Computed values

matlockite-type BaFCl (P4/nmm, #129) / PET-OMat-S (machine-learned potential) / average volume per atom 24 Å^3/atom [experimental value: volume = 23.25 Å³/atom (diffraction)]
B2 AuZn (Pm-3m), at 5 GPa / PBEsol / average volume per atom 15 Å^3/atom [experimental value: AuZn (Pm-3m) at ambient pressure: volume = 15.48 Å³/atom (diffraction)]
L10 NiPt (P4/mmm) / PBEsol / average volume per atom 13 Å^3/atom
Ti8N5 (P-4m2, #115), (100)-plane biaxial strain: -1.5% / PBEsol / average volume per atom 11 Å^3/atom
In6PNAs4 (Pmm2, #25) / PBE / average volume per atom 27 Å^3/atom
Ga2NP (P-6m2, #187) / PBE+D3(BJ) / average volume per atom 20 Å^3/atom
pyrochlore lanthanum stannate / PBE / average volume per atom 15 Å^3/atom
SrZrPt2Bi2 (R3m, #160), (0001)-plane biaxial strain: +1.5% / PET-MAD-S 1.6 (machine-learned potential) / average volume per atom 26 Å^3/atom